| formula | space group | case | theory | remark | computed widest DOS gap near the Fermi level E$_F$ [eV] | computed energy gap between occupied and unoccupied states [eV] | expt. |
|---|---|---|---|---|---|---|---|
| TiPN3 | Amm2 | - | RPBE | - | 0.517 | 0.517 | - |
| GeC | P3m1 | N$_{C}$ defect (site 4 of 5), 1 in 20 | DFT (r2SCAN) | - | 1.376 | 0.000 | - |
| Pb2ScTaO6 | Amm2 | - | PBE0 | - | 4.612 | 4.612 | - |
| ordered Ge$_{2.5}$Si$_{0.5}$N$_4$ | F$\bar{4}$3m | S$_{N}$ defect (next to 4 Ge), 1 in 16 | DFT-PBEsol | - | 0.596 | 0.000 | - |
| Hf3ZrO8 | Amm2 | neutral Hf vacancy (site 1 of 2), 24-atom cell | DFT-PBEsol | - | 3.344 | 0.000 | - |
| ordered CdSe$_{0.75}$S$_{0.25}$ | P$\bar{4}$3m | - | HSE06@PBE | - | 1.364 | 1.364 | - |
| In$_3$Ga$_4$AlP$_8$ | Pm | neutral V$_{P}$ defect (site 8 of 8), 32-atom cell | DFT (LDA) | - | 0.202 | 0.000 | - |
| ordered Mg$_{0.6}$Zn$_{0.4}$O | C2/m | neutral V$_{Zn}$ defect, 30-atom cell | DFT-PBEsol | - | 2.670 | 0.000 | - |
| Al$_4$N$_3$P | P$\bar{4}$3m | neutral Ar$_{i}$ defect, 64-atom cell | hybrid DFT (HSE06) | doubtful: the cells may differ in a second way, such as a distortion that only some of them made, so their differences needn't come from the stated change | 2.472 | 2.472 | - |
| ordered Mg$_{0.75}$Zn$_{0.25}$O | R$\bar{3}$m | neutral V$_{O}$ defect (next to 6 Mg), 32-atom cell | WC | - | 1.237 | 0.843 | - |
| As$_2$Te$_3$ | C2/m | neutral V$_{Te}$ defect (site 1 of 3), 30-atom cell | DFT (r2SCAN) | - | 0.325 | 0.000 | undoped As2Te3 (C2/m): band gap 0.43 eV |
| ordered In$_{0.5}$Ga$_{0.5}$P | R3m | - | HSEsol | - | 1.619 | 1.619 | In0.5Ga0.5P (phase not stated): band gap 1.83 eV (p-type layer in tandem cell) |
| Bi$_3$SbSTe$_5$ | P1 | - | HSE06+D3(BJ) | - | 0.487 | 0.487 | - |
| WMoS$_2$Se$_2$ | P3m1 | neutral V$_{Se}$ defect (site 1 of 4), 36-atom cell | r²SCAN+rVV10 | - | 0.327 | 0.327 | WMoS2Se2 (alloy, P63/mmc): optical gap 1.74 eV (nanostructure, UV-Vis absorbance) |
| Pb$_3$ZrTi$_2$O$_9$ | Pmm2 | - | revPBE | - | 2.211 | 2.211 | - |
| MgZn$_5$S$_6$ | P3m1 | - | hybrid DFT (HSE06) | - | 3.345 | 3.345 | - |